DFT results

ThLi2P2 (P-3m1) by r2SCAN+rVV10 → cell volume per atom 21 Å^3/atom
ordered W0.5Mo0.5Se0.5S1.5 (P3m1) by r2SCAN+D4 → net magnetic moment μ 0.0 Bohr magnetons per atom
ordered PdI0.5Cl1.5 (P1) by HSE → calculated E_g^dir 1.70 eV
potassium difluorophosphate (KPO2F2) (Pnma) by r²SCAN → formation enthalpy -2.7 eV atom⁻¹
Al4Cu2Mo (I4/mmm) by a learned potential, at 300 K with vibrations, on a structure that the potential relaxed and DFT didn't → MLIP atomic volume at room temperature with phonon contributions 15.46 Å^3/atom
LiSr2BeB3O8 (P21/c) by r²SCAN → density ρ 3.40 g cm⁻³, decomposition energy ΔE_d (compound minus competing phases) 1 meV per atom, atomisation energy per atom 6.27 eV atom⁻¹
KTaO3 (Pm-3m) by PBEsol, harmonic → minimum PBEsol ω_opt at Γ (< 0 if imaginary) 56 cm⁻¹, highest Γ-point phonon frequency without LO-TO splitting (PBEsol) 527 cm⁻¹, lowest cell-doubling zone-boundary phonon frequency from PBEsol (imaginary frequencies given as negative) 52 cm⁻¹, most negative imaginary-mode wavenumber calculated with the PBEsol functional (0 if none) 0 cm⁻¹, highest phonon frequency calculated with PBEsol 916 cm⁻¹, centroid of the PBEsol phonon density of states 312 cm⁻¹ [experiment: highest zone-centre phonon = 546 cm⁻¹ (single crystal, 300 K, hyper-Raman scattering)]
Hg3SiSe2F6 (P-3m1) by r2SCAN+D4 → density ρ 7.44 g cm⁻³, decomposition energy ΔE_d (compound minus competing phases) -124 meV per atom